Simulation summary

Measurements on PtS2 (1T layered, P-3m1) find a band gap of 1.03 eV (few layers, film, 3.8 nm, 77 K, STS). When a sheet of PtS2 (R-3m) (2 layers) is calculated with HSE06+D3, the calculated energy band gap is 2.16 eV.
We ran hybrid DFT (HSE06) on the (0 1 0) Al2NbNiRu2 surface (Amm2, orthorhombic) (t_film = 8.4 Å) and found that its near-Fermi-level density of states (DOS, window half-width ≈ 0.2 eV) is 0.434 states/eV per atom.
When V_B^× in BFe2SiY (I4mm, tetragonal) (relative to the pure elements, supercell of 25 atoms) is calculated with MACE-MPA-0 (machine-learned potential), the E_form is 2.26 eV.
We ran DFT (r2SCAN) on the (10-10) surface of Sc3PtGa2Al3 (P-62m) (17.3 Å film) and found that its surface energy per unit area is 1.74 J/m2.
When the (11-20) MoN2Ta surface (P-6m2, hexagonal) (t_film = 5.7 Å) is calculated with DFT-PBEsol, the WF is 3.84 eV.
We ran DFT (r2SCAN) on a 2D sheet of Br6Li2Re (P-31m, trigonal) (thickness 1 layer) (remark: not the ground state) and found that its ionization potential is 6.81 eV.
When a (100) film of LaRhPdSbAs (about 9 Å thick (on the ordered crystal's own axes), with Ir for the outermost Rh) is calculated with WC, the near-Fermi-level density of states (DOS, window half-width ≈ 0.2 eV) is 0.572 states/eV per atom.
We ran DFT (r2SCAN) on La_Ba^× in Ba2LaO6Ta (R-3, rhombohedral) (calculated in a cell of 30 atoms) and found that its average outward breathing displacement of the defect's nearest neighbours is -0.299 Å and its largest displacement magnitude among host-lattice atoms is 0.316 Å.
We ran HISS on the (0 1 0) BiCaCu surface (Pnma, orthorhombic) (t_film = 9.2 Å) and found that its calculated direct gap Eg,dir is 0.431 eV.
We ran DFT (r2SCAN) on Cu2GeO4 (Fddd, orthorhombic) (remark: not the ground state) and found that its calculated widest band gap in the vicinity of the Fermi level is 0.716 eV and its calculated E_gap (HOMO-LUMO) is 0.716 eV.
When the (0 0 1) lanthanum yttrium sulfide surface (P21/m, monoclinic) (t_film = 15.6 Å) is calculated with hybrid DFT (HSE06), the electron affinity χ is 4.33 eV.
When the (001) surface of Ag3Al (C2/c) (9.4 Å film) is calculated with HSEsol, the WF is 4.62 eV.
We ran DFT (LDA) on a 2D sheet of ordered YOBr0.5I0.5 (P4mm, tetragonal) (thickness 1 layer) and found that its electron effective mass is 2.80 m_e.
We ran DFT-PBEsol on Ta substituting for Nb in YNb2Pd9 (P4/mmm) (1 in 8) and found that its near-Fermi-level density of states (DOS, window half-width ≈ 0.4 eV) is 0.872 states/eV per atom.
When CdPb4SSeTe3 (Cm, monoclinic) is calculated with DFT (r2SCAN), the volumetric mass density is 7.734 g cm⁻³, the average nearest-neighbor distance is 3.008 Å, the length of lattice vector a is 14.73 Å, the b lattice parameter is 4.432 Å, the c-axis lattice parameter is 10.88 Å and the conventional unit-cell parameter β is 119.8 deg.
When V_In^× (site 7 of 7) in AsIn7Sb6 (R3m, rhombohedral) (relative to the pure elements, supercell of 42 atoms) is calculated with hybrid DFT (HSE06) (remark: doubtful: it includes the strain energy of another functional's geometry), the E_form is 3.41 eV.
We ran r²SCAN+SOC on V_Ba^× in Ag2BaSe2SiTe2 (C2, monoclinic) (relative to the pure elements, supercell of 32 atoms) (remark: doubtful: it includes the strain energy of another functional's geometry) and found that its E_form is 5.50 eV.
We ran BLYP on Bi_Se (4-fold site) in Se4SnSr2 (Ama2, orthorhombic) (1 out of 16) (remark: doubtful: it includes the strain energy of another functional's geometry) and found that its substitution energy is 2.53 eV.
When the (100) surface of NbW2Mo3 (Cmmm) (9.0 Å film) is calculated with hybrid DFT (HSE06) (remark: doubtful: it includes the strain energy of another functional's geometry), the surface energy per unit area is 3.29 J/m2.
When V_Ir^× (7-fold site) in Cu2Ir7La3 (C2/m, monoclinic) (calculated in a cell of 36 atoms) is calculated with DFT (r2SCAN), the near-Fermi-level density of states (DOS, window half-width ≈ 0.4 eV) is 0.620 states/eV per atom.
We ran DFT (r2SCAN) on HfZrN2 (C2/m) and found that its enthalpy of formation is -1.96 eV atom⁻¹.
When Ta_Ti in 1T-titanium(IV) telluride (P-3m1, trigonal) (1 out of 9) is calculated with PET-OMat-S (machine-learned potential) (remark: doubtful: it includes the strain energy of another functional's geometry), the substitution energy is 1.09 eV.
When the (10-10) CoW surface (P63/mmc, hexagonal) (t_film = 8.3 Å) is calculated with DFT-PBEsol, the surface energy per unit area is 3.45 J/m2.
When Fe2O4Y (P2/m, monoclinic) is calculated with BEEF-vdW, the maximum local spin moment is 3.618 Bohr magnetons.
We ran DFT (r2SCAN) on Ta3Nb3Mo2 (R-3m) and found that its near-Fermi-level density of states (DOS, window half-width ≈ 0.4 eV) is 1.083 states/eV per atom, its Voigt–Reuss–Hill shear modulus is 38.21 GPa, its isotropic Young's modulus in the Voigt–Reuss–Hill (VRH) scheme is 108.0 GPa, its energy of mixing ΔE_mix (reference states: Ta3Mo5 and Ta3Nb5, both in space group Im-3m) is 20.78 meV/atom, its Poisson's ratio νH in the Hill approximation is 0.413 and its aggregate compressional wave velocity VP is 4.611 km s⁻¹.
In experiments on bulk AgInSe2 (chalcopyrite, I-42d), the band gap is 1.24 eV (300 K). When the (11-20) AISe surface (R3m, rhombohedral) (t_film = 4.3 Å) is calculated with r²SCAN+D3(BJ), the calculated direct gap Eg,dir is 2.285 eV.
We ran r²SCAN+SOC on the (10-10) BaRh2Zn surface (R-3m, rhombohedral) (t_film = 7.7 Å) (remark: doubtful: it includes the strain energy of another functional's geometry) and found that its surface energy per unit area is 1.28 J/m2.
When Co2NiPd2 (R3m, rhombohedral) is calculated with hybrid DFT (HSE06) (remark: doubtful: the run may have ended in a false, metastable or unconverged electronic or spin state), the near-Fermi-level density of states (DOS, window half-width ≈ 0.2 eV) is 0.503 states/eV per atom, the spin polarization near the Fermi level is -49.58 % and the maximum local spin moment is 2.189 Bohr magnetons.
When BaAl2Se2Te2 (Cccm) is calculated with DFT-PBEsol, the enthalpy of formation is -1.06 eV atom⁻¹.
When the (0 1 0) GeNiP3 surface (Cc, monoclinic) (t_film = 5.3 Å) is calculated with PET-OMat-S (machine-learned potential), the surface energy per unit area is 0.83 J/m2.
When N_Se (site 2 of 2) in Se2Te4W3 (P3m1, trigonal) (1 out of 8) is calculated with DFT (r2SCAN) (remark: doubtful: it includes the strain energy of another functional's geometry), the substitution energy is 1.52 eV.
We ran DFT (r2SCAN) on the (0001) Co7Ni2 surface (P-31m, trigonal) (t_film = 12.0 Å) and found that its near-Fermi-level density of states (DOS, window half-width ≈ 0.2 eV) is 0.860 states/eV per atom, its spin polarization near the Fermi level is -68.25 % and its maximum local spin moment is 2.018 Bohr magnetons.